Q: What does MACE-MPA-0 (machine-learned potential) give for half-Heusler NbRuSb (110) (film thickness 10.9 Å)?
A: The E$_{surf}$ is 1.68 J/m².

Task: estimate the PET-OMAD-S (machine-learned potential) result for AlB2-type HfB$_2$ (11$\bar{2}$0) (film thickness 4.7 Å).
Answer: E$_{surf}$ 3.47 J/m²

Q: What does PBE give for CdO (space group Fm-3m)?
A: The polycrystalline shear modulus in the Voigt-Reuss-Hill approximation is 44.83 GPa, the modulus of elasticity (Hill average) is 120.3 GPa, the elastic stiffness coefficient c$_{11}$ is 183.6 GPa, the elastic stiffness coefficient c$_{12}$ is 97.85 GPa, the elastic stiffness coefficient c$_{44}$ is 46.21 GPa and the ν$_{VRH}$ is 0.341.

Q: What does PBE give for orthorhombic ordered PtGe$_{0.5}$Si$_{0.5}$ (space group Pmn2$_1$, No. 31)?
A: The cell length a is 3.655 Å, the unit-cell edge length b is 5.804 Å, the lattice constant c is 6.078 Å, the density ρ is 12.64 g/cm3, the nearest-neighbor distance averaged over all atoms is 2.479 Å and the minimum atomic pair distance r$_{min}$ is 2.437 Å.

Task: estimate the rVV10 result for a thin film exposing the (001) face of Co (ca. 10 Å thick).
Answer: electron work function 4.94 eV

Task: estimate the PBEsol result for a neutral Co antisite on the Ni site (Co$_\text{Ni}$) in rhombohedral CoNiSi$_4$ (space group R$\bar{3}$m, No. 166) (48-atom supercell, elemental reference states) (remark: doubtful: it includes the strain energy of another functional's geometry).
Answer: ΔE$_f$ -0.42 eV

Q: What does PBE give for a thin film exposing the (11$\bar{2}$0) face of ordered Cd$_{0.5}$Hg$_{0.5}$S (slab thickness ca. 8 Å, Miller indices {110} referred to the underlying cubic lattice)?
A: The electron affinity χ is 4.69 eV.

Q: What does MACE-MPA-0 (machine-learned potential) give for substitutional I on the Te site (I$_\text{Te}$) (next to 4 Hg) in trigonal CdHg$_2$Te$_3$ (space group P3m1, No. 156) (1 out of 12)?
A: The substitution energy E$_{sub}$ is -0.09 eV.

Task: estimate the HSE06+D3(BJ)-ATM result for rhombohedral ordered Ga$_{0.25}$In$_{0.75}$As (11$\bar{2}$0) (space group R3m, No. 160) (film thickness 6.5 Å).
Answer: computed bandgap energy 1.03 eV
Experimentally, bulk Ga0.25In0.75As (alloy, F-43m) has a band gap of 0.57 eV (13 K, photoluminescence).

Q: What does LDA give for the (110) surface of IrNi2Au (space group Pmmm) (8.7 Å film)?
A: The total magnetic moment per atom is 0.21 μB per atom.

Q: What does PBEsol+U give for TiSnGe4Si2O16 (space group #25)?
A: The directional harmonic mean hole mass ⟨1/m$_h$*⟩⁻¹ is 1.396 mₑ.

Q: What does PET-MAD-S 1.6 (machine-learned potential) give for hexagonal TaN (space group P$\bar{6}$2m, No. 189)?
A: The mean atomic volume is 11.5 Å^3/atom.
Experiment gives it a volume of 11.34 Å³/atom (diffraction).

Task: estimate the PBEsol result for rutile VO$_2$.
Answer: density of states within about 0.2 eV of the Fermi energy 0.507 states/eV per atom, spin polarisation in the vicinity of the Fermi level 83.18 % and largest on-site spin moment 0.802 μ_B

Task: estimate the r2SCAN result for the (110) surface of ThS (space group Fm-3m) (4.0 Å film).
Answer: electron work function 3.00 eV
Measurements on ThS (Fm-3m) find a work function of 3.4 eV (Richardson constant 100 A/cm2K2).

Q: What does PET-MAD-S 1.6 (machine-learned potential) give for tetragonal NiCuAl$_2$ (110) (space group P4/mmm, No. 123) (film thickness 10.4 Å)?
A: The E$_{surf}$ is 1.36 J/m².

Q: What does EAM (force field) give for trigonal AgCuAl (11$\bar{2}$0) (space group P3m1, No. 156) (film thickness 5.6 Å)?
A: The E$_{surf}$ is 1.28 J/m².

Task: estimate the MACE-MPA-0+D3(BJ) (machine-learned potential) result for a neutral Se antisite on the Mo site (Se$_\text{Mo}$) (next to 6 Se) in orthorhombic ordered MoSe$_{1.5}$Te$_{0.5}$ (space group Pmn2$_1$, No. 31) (24-atom supercell, elemental reference states).
Answer: ΔE$_f$ 3.58 eV

Task: estimate the PBEsol result for rhombohedral ordered Mg$_{0.2}$Cd$_{0.8}$Se$_{0.6}$Te$_{0.4}$ (space group R3m, No. 160).
Answer: heat of formation -0.58 eV/atom

Task: estimate the LDA result for tetragonal Ga$_3$SbS$_4$ (100) (space group I4/mmm, No. 139) (film thickness 5.5 Å) (remark: doubtful: it includes the strain energy of another functional's geometry).
Answer: E$_{surf}$ 0.32 J/m²

Q: What does WC give for HfTi2C3 (space group Immm) (remark: doubtful: it includes the strain energy of another functional's geometry)?
A: The energy relative to the composition-weighted average of TiC and HfC in their Fm$\bar{3}$m forms is 52.49 meV atom⁻¹.

Q: What does MACE-MPA-0 (machine-learned potential) give for rhombohedral BiAs$_3$Al$_4$O$_{12}$ (space group R3m, No. 160)?
A: The heat of formation is -2.16 eV/atom.

Task: estimate the HSE03 result for a sheet of MgZnBrCl3.
Answer: electron affinity χ 2.81 eV

Task: estimate the TPSS result for the (101) surface of rutile GeO2 (space group P42/mnm) (4.8 Å film).
Answer: computed bandgap energy 3.56 eV
Experiment gives bulk GeO2 (rutile, P42/mnm) a band gap of 4.6 eV (single crystal, spectroscopic ellipsometry).

Q: What does LDA give for a 2D sheet of trigonal TiSSe (space group P$\bar{3}$m1, No. 164) (2-layer stack)?
A: The ionization energy is 6.40 eV.